Calculated properties

When monoclinic Ag2CdGeSeTe3 (Cm, #8) (-1% uniaxial strain along [100]) is calculated with HSE, the computed band gap is 0.56 eV.
We ran HSE12s on tetragonal Co2NbSi2 (I4/mmm, #139) and found that its computed band gap is 0.00 eV.
We ran DFT-LDA on tetragonal NbPtAl2 (P4/mmm, #123) (-0.75% uniaxial strain along [001]) and found that its computed band gap is 0.00 eV.
When cubic V6WSn (Pm-3, #200) is calculated with PBEsol+DMFT, the computed band gap is 0.00 eV.
When rhombohedral ordered Sn0.1875Si0.3125Ge0.5 (R3m, #160) is calculated with r²SCAN (remark: doubtful: the gap is so narrow that the bands may be crossed or inverted), the computed band gap is 0.06 eV.
When monoclinic Cd3PBrI2 (Pm, #6) is calculated with HISS+SOC, the computed band gap is 2.51 eV.
When tetragonal Nb2S (P4/nmm, #129) (+3% uniaxial strain along [110], other dimensions held) is calculated with HSEsol, the computed band gap is 0.00 eV.
We ran TASK on tetragonal ReAlSn (I4mm, #107) and found that its computed band gap is 0.66 eV.
We ran CAM-B3LYP on monoclinic Na4H2O2BrCl (Pm, #6) (-3% uniaxial strain along [010]) and found that its computed band gap is 7.52 eV.
We ran r²SCAN on orthorhombic K2PtO2 (Cmc21, #36) and found that its computed band gap is 2.18 eV.
We ran HSE on monoclinic copper germanium sulphide (Cc, #9) (+0.5% biaxial strain in the (010) plane) and found that its computed band gap is 1.32 eV. Measurements on unstrained Cu2GeS3 (Cc) find a band gap of 1.59 eV (exciton photoluminescence).
When rhombohedral B7P3As2Sb2 (R3m, #160) is calculated with GW (G0W0@r2SCAN), the computed band gap is 0.76 eV.